Simulation summary

- BaGaHgPd (R3m): r²SCAN volumetric mass density 8.167 g/cm^3, average nearest-neighbor distance ⟨dNN⟩ 2.889 Å, a 4.526 Å, c 17.68 Å, mean Hg-site bond distance (CN = 6) 2.875 Å
- Ag4Al (Immm): PBEsol ΘD (elastic) 247.5 K
- Al5As2P2Sb (R3m): PBEsol c33 142.3 GPa, c44 33.49 GPa, ν (Hill average) 0.272, Vickers hardness (empirical model) 5.856 GPa, polycrystalline longitudinal sound velocity 6.051 km s⁻¹, polycrystalline transverse sound velocity 3.386 km s⁻¹
- MnNb2Ta (Immm): r²SCAN volumetric mass density 10.86 g/cm^3, average nearest-neighbor distance ⟨dNN⟩ 2.700 Å, a 3.166 Å, cell length b 4.427 Å, c 9.198 Å, mean Ta-site bond distance (CN = 14) 2.944 Å
- Ru7Ta (P-6m2): r²SCAN+D3(BJ) atomic volume 13.9 Å3/atom
- stannite-type CdCu2SiTe4: HISS+SOC calculated minimum direct band gap 1.483 eV
- Ag3Pd5 (Cmmm), -0.8% axial strain in the [010] direction: rMS-RPBEl atomic volume 15.6 Å3/atom
- ScNbO4 (I41/a), on the lattice of LuNbO4: HISS calculated band gap 5.78 eV [measured: unstrained ScNbO4 (monoclinic wolframite-type, P2/c): band gap 4.8 eV (powder, UV-vis diffuse reflectance)]
- Au4La (I4/mmm): HSE06 calculated band gap 0.00 eV
- CsO2Sc (P4/nmm), using the RbScO2 cell parameters: B1WC calculated band gap 4.77 eV
- AuGaTe2 (I-42d): PET-OMat-S+D3(BJ) (machine-learned potential) formation energy per atom -0.16 eV per atom
- As2CaCu2 (P-3m1): PET-OMat-S (machine-learned potential) (remark: without LO-TO splitting) top zone-centre optical mode 206 1/cm
- A15 vanadium-gallium (Pm-3n): rSCAN atomic volume 13.4 Å3/atom
- HgMg2Te4Zn (P-4m2): optB88-vdW electron band mass 0.10 m0
- Fe2Na2OSe2 (I4/mmm): PBEsol+DMFT maximum dynamically screened moment of a d shell in the paramagnetic state 3.547 Bohr magnetons, largest instantaneous d-shell magnetic moment 3.600 Bohr magnetons
- As2CaCs2Zn (P-4m2): r²SCAN highest zone-center phonon frequency of the computed cell 252.3 1/cm
- FeInRh2 (P4/mmm), -4.5% axial strain in the [100] direction: r²SCAN DOS within ~0.2 eV of EF 0.401 states/eV per atom, average Fermi velocity 4.738 10⁵ m/s, spin polarization near the Fermi level -22.99 %, largest local magnetic moment (spin contribution) 3.457 Bohr magnetons, strain energy 9.214 meV per atom, uniaxial stress (tension positive) -6.676 GPa
- AsHg3P3Sb2 (P31m): r²SCAN+D3(BJ) formation energy per atom 0.12 eV per atom
- MgSSeTe2Zn3 (Amm2): r²SCAN static dielectric constant ε0 9.5
- BaP2Ta (R-3m): PBEsol incompressibility 93 GPa
- CoIr10Ni (I4/mmm): HSE06 calculated band gap 0.00 eV
- Cu2MgRh (P4/mmm): HSE06 (remark: doubtful: it includes the strain energy of another functional's geometry) formation energy per atom -0.26 eV per atom
- InGaSb2 (Pmm2): HSE06 (remark: doubtful: it includes the strain energy of another functional's geometry) formation energy per atom 0.04 eV per atom
- RuMo3C2N2 (P-3m1): PBEsol lowest ω_opt(Γ) (< 0 if imaginary) 122.7 1/cm